At the r2SCAN level, monoclinic Be4S5 (C2/c, #15) shows an atomic volume of 15.3 Å3/atom.
At the r2SCAN+U level, tetragonal CuBO2 (I-4m2, #119) shows an atomic volume of 8.5 Å3/atom.
According to r2SCAN, orthorhombic Ta2BaSi4O14 (Cmm2, #35) has an atomic volume of 14.7 Å3/atom.
At the r2SCAN+rVV10 level, monoclinic SnO4Se (Pc, #7) shows an atomic volume of 12.6 Å3/atom.
At the r2SCAN level, trigonal Cd3Te2S (P31m, #157) shows an atomic volume of 31.6 Å3/atom.
According to r2SCAN+rVV10, triclinic Os4Te3Se5 (P1, #1) has an atomic volume of 19.3 Å3/atom.
At the r2SCAN level, monoclinic AlWGe (C2/c, #15) shows an atomic volume of 15.0 Å3/atom.
At the r2SCAN level, cubic Nb4Hf4AgBa4Rb3O24 (P-43m, #215) shows an atomic volume of 13.8 Å3/atom.
According to r2SCAN, orthorhombic PtNi2Ta (Pmn2_1, #31) has an atomic volume of 13.2 Å3/atom.
At the HSEsol level, triclinic Ta2HfMg5N8 (P-1, #2) shows an atomic volume of 10.3 Å3/atom.
According to r2SCAN+U, hexagonal Ta2HfBa3Se9 (P6_3/mmc, #194) has an atomic volume of 27.5 Å3/atom.
According to r2SCAN+rVV10, rhombohedral Ba2Ge4Te3Se7 (R32, #155) has an atomic volume of 31.1 Å3/atom.
According to r2SCANh, cubic Cr3Al2Ca3O12 (Ia-3d, #230) has an atomic volume of 11.2 Å3/atom.
At the r2SCAN+U level, monoclinic Nb2MnMg2O8 (C2/c, #15) shows an atomic volume of 11.4 Å3/atom.
According to r2SCAN, tetragonal AlGaLi2Si2 (P-4m2, #115) has an atomic volume of 17.0 Å3/atom.
According to r2SCAN+rVV10, tetragonal TaCu2LiTe4 (P-42m, #111) has an atomic volume of 28.0 Å3/atom.
At the r2SCAN level, hexagonal GaZn4Ag3 (P-6m2, #187) shows an atomic volume of 15.6 Å3/atom.
According to HSE06, TaNb3B4O16 (P-4m2) has an atomic volume of 8.8 Å3/atom.
At the r2SCAN level, tetragonal Hf5Sc2N7 (I4/mmm, #139) shows an atomic volume of 11.5 Å3/atom.
According to r2SCAN, RaThAuHgPb2 (P3m1) has an atomic volume of 32.2 Å3/atom.
At the r2SCAN level, monoclinic VNbP4 (Cm, #8) shows an atomic volume of 14.9 Å3/atom.
According to r2SCAN+rVV10, BaSbF5 (P4/nmm) has an atomic volume of 16.1 Å3/atom. Experiment gives BaSbF5 (Pbcm) a volume of 17.44 Å³/atom (diffraction).
According to PBEsol, trigonal ZnNi2Co2Si5 (P-3m1, #164) has an atomic volume of 12.0 Å3/atom.
According to r2SCAN+rVV10, orthorhombic TmCaNaS3 (Imm2, #44) has an atomic volume of 21.7 Å3/atom.